Simulation summary

compound & symmetry & system & method & cell volume per atom [Å^3/atom] & expt. \\
\hline
O$_4$Si$_3$ & Pbam & - & MACE-MPA-0 (machine-learned potential) & 10.6 & - \\
Al$_6$As$_3$GaSb$_4$ & R3m & (0001) in-plane biaxial strain of +3% & PET-OMAD-S (machine-learned potential) & 27.4 & - \\
Gd$_9$ZnGa$_2$ intermetallic & Cmmm & - & PBEsol+U & 27.2 & - \\
CoCuAl & I4mm & - & BEEF-vdW & 12.1 & - \\
HgIn$_4$SSb$_4$ & R3m & - & PET-OMat-S (machine-learned potential) & 34.9 & - \\
BaHg2BiSb & P21/m & - & DFT (PBEsol) & 30.9 & - \\
indium scandium nitride (InScN$_2$) & P-3m1 & P-3m1 chemical order, 50% hetero-pairs & HSE06 hybrid DFT & 14.0 & - \\
tin magnesium selenide (SnMgSe$_2$) & Pmc2$_1$ & - & PET-OMAD-S (machine-learned potential) & 29.2 & - \\
FeCo$_8$ intermetallic & I4/mmm & under uniaxial strain of -1% in the [100] direction & PET-OMat-S (machine-learned potential) & 10.9 & - \\
barium gold oxide (Ba$_4$Au$_2$O) & P2$_1$/m & - & MACE-MPA-0 (machine-learned potential) & 39.2 & - \\
Y$_4$FeRuCo$_2$ intermetallic & Pm & (010) in-plane biaxial strain of +1.5% & DFT (PBEsol) & 20.5 & - \\
TaCo3 & Pmmn & - & EAM (force field) & 12.3 & TaCo3 (Pm-3m): volume = 12.36 Å³/atom (diffraction) \\